Calculated properties

GePdSi (space group P4/nmm) by PBEsol (remark: without LO-TO splitting) → highest-frequency Γ mode without LO–TO splitting 409 1/cm
AlB2-type ZrB2 by PBEsol (remark: without LO-TO splitting) → highest-frequency Γ mode without LO–TO splitting 786 1/cm
ordered InP0.5Sb0.5 (space group P3m1) by PET-OMAD-S (machine-learned potential) (remark: without LO-TO splitting) → highest-frequency Γ mode without LO–TO splitting 289 1/cm
B2 PdCu (space group Pm-3m), +2% uniaxial strain along [110], other dimensions held by MACE-MPA-0 (machine-learned potential) (remark: without LO-TO splitting) → highest-frequency Γ mode without LO–TO splitting 198 1/cm
PbGe (space group F-43m) by PBEsol (remark: without LO-TO splitting) → highest-frequency Γ mode without LO–TO splitting 178 1/cm
dolomite CaMgC2O6, under 8 GPa pressure by PBEsol (remark: without LO-TO splitting) → highest-frequency Γ mode without LO–TO splitting 1483 1/cm; vs experiment: CaMgC2O6 (R-3) at ambient pressure: highest zone-centre phonon = 1441 cm⁻¹ (295 K, Raman)
InBNAs (space group R3m) by PBEsol (remark: without LO-TO splitting) → highest-frequency Γ mode without LO–TO splitting 945 1/cm
TaNbRu2 (space group P4/mmm) by PBEsol (remark: without LO-TO splitting) → highest-frequency Γ mode without LO–TO splitting 205 1/cm